1T-MoSe2 by LDA -> atomic volume 20 Å^3/atom
ordered Ba0.5Sr0.5HfO3 (P4/mmm, no. 123), +1% uniaxial strain along [010] by SevenNet-0 (machine-learned potential) -> atomic volume 15 Å^3/atom
ordered ZnSn0.5Ge0.5O3 (R3, no. 146), +1% biaxial strain in the (0001) plane by rigid-ion Morse (force field) -> atomic volume 11 Å^3/atom
CoNiAl4 (R-3m) by PET-OMat-S (machine-learned potential) -> heat of formation -0.4 eV per atom
ordered BaZr0.5Ti0.5O3 (Fm-3m, no. 225), -1% uniaxial strain along [111] by PBE (remark: doubtful) -> harmonic average of the effective mass of holes over crystal directions 1.254 m₀
Mo2SSe3 (P3m1), -1% biaxial strain in the (0001) plane by PBE+D3(BJ) -> harmonic average of the effective mass of holes over crystal directions 0.971 m₀, E_strain 2.849 meV/atom, average in-plane stress (σxx + σyy)/2 (tensile > 0) -2.355 GPa
NiCuAl (Fmmm, no. 69) by PBEsol -> crystallographic density Dx 6.566 g cm⁻³, mean NN distance 2.415 angstrom, unit-cell edge length a 4.642 angstrom, unit cell dimension b 7.469 angstrom, c lattice constant 8.709 angstrom, Ni-site bond distance averaged over the first neighbor shell 2.530 angstrom
hexagonal CrSi2, +2% uniaxial strain along [0001] by PBEsol (remark: without LO-TO splitting) -> maximum zone-center phonon frequency (no LO-TO splitting) 470 cm-1 [experiment: unstrained CrSi2 (P6422): highest zone-centre phonon = 456 cm⁻¹ (single crystal, 295 K, circularly polarised Raman)]
WSSe (P-3m1, no. 164), +1.5% biaxial strain in the (0001) plane by HSE06@PBE -> calculated electronic band gap 1.1 eV [experiment: WSSe (P3m1): optical gap = 1.9 eV (film, 1 layer, 0 K, photoluminescence)]
IrNiSi (F-43m) by PET-OMat-S (machine-learned potential) -> heat of formation 0.0 eV per atom
SrVS3 (P63/mmc, no. 194) by r²SCAN+rVV10 (remark: doubtful: it includes the strain energy of another functional's geometry) -> heat of formation -1.6 eV per atom
GaAs by PBE (remark: doubtful: the gap is so narrow that the bands may be crossed or inverted) -> calculated direct gap Eg,dir 0.143 eV [experiment: band gap = 1.43 eV (sphalerite, at Γ)]
FePd (Pm-3m, no. 221) by SevenNet-0 (machine-learned potential) (remark: not the ground state) -> atomic volume 14 Å^3/atom
Fe5ZnO8 (F-43m, no. 216) by PBE -> unit-cell edge length a 8.463 angstrom, crystallographic density Dx 5.178 g cm⁻³, mean NN distance 1.964 angstrom
Ca3TiCP2 (P-6m2, no. 187) by PBE -> atomic volume 22 Å^3/atom
MgCd4O5 (Cm), -1% uniaxial strain along [010] by HSE03 -> calculated direct gap Eg,dir 1.275 eV
TaFe3 (Fm-3m, no. 225) by MACE-MPA-0 (machine-learned potential) (remark: without LO-TO splitting) -> maximum zone-center phonon frequency (no LO-TO splitting) 228 cm-1
WN (P63mc, no. 186) by MACE-MPA-0 (machine-learned potential) -> atomic volume 12 Å^3/atom [experiment: WN (P-6m2): volume = 10.23 Å³/atom (diffraction)]
NiCu2Zn (P4/mmm), +2% biaxial strain in the (001) plane by PBEsol -> average DOS within approximately ±0.2 eV of the Fermi level 0.286 states/eV per atom, mean magnitude of the group velocity on the Fermi surface 6.473 10⁵ m/s, E_strain 4.978 meV/atom, average in-plane stress (σxx + σyy)/2 (tensile > 0) 3.358 GPa
Nb2MoVO8 (Pm, no. 6) by BLYP -> average DOS within approximately ±0.4 eV of the Fermi level 0.522 states/eV per atom, spin polarisation near the Fermi level 18.87 %, maximum local spin moment 1.132 μB
BiCl3, ultrathin sheet by LDA -> calculated electronic band gap 3.2 eV
ordered CrICl0.5Br1.5, ultrathin sheet, +0.5% biaxial strain in its plane by PBE -> total magnetic moment per atom 0.8 μB per atom
TiNbN2 (P4/mmm, no. 123), -1.6% biaxial strain in the (001) plane by PBE -> average DOS within approximately ±0.2 eV of the Fermi level 0.446 states/eV per atom, mean magnitude of the group velocity on the Fermi surface 7.897 10⁵ m/s
Hf3NbS8 (P2/m), +3% uniaxial strain along [010] by r²SCAN+rVV10 (remark: doubtful) -> average DOS within approximately ±0.4 eV of the Fermi level 0.255 states/eV per atom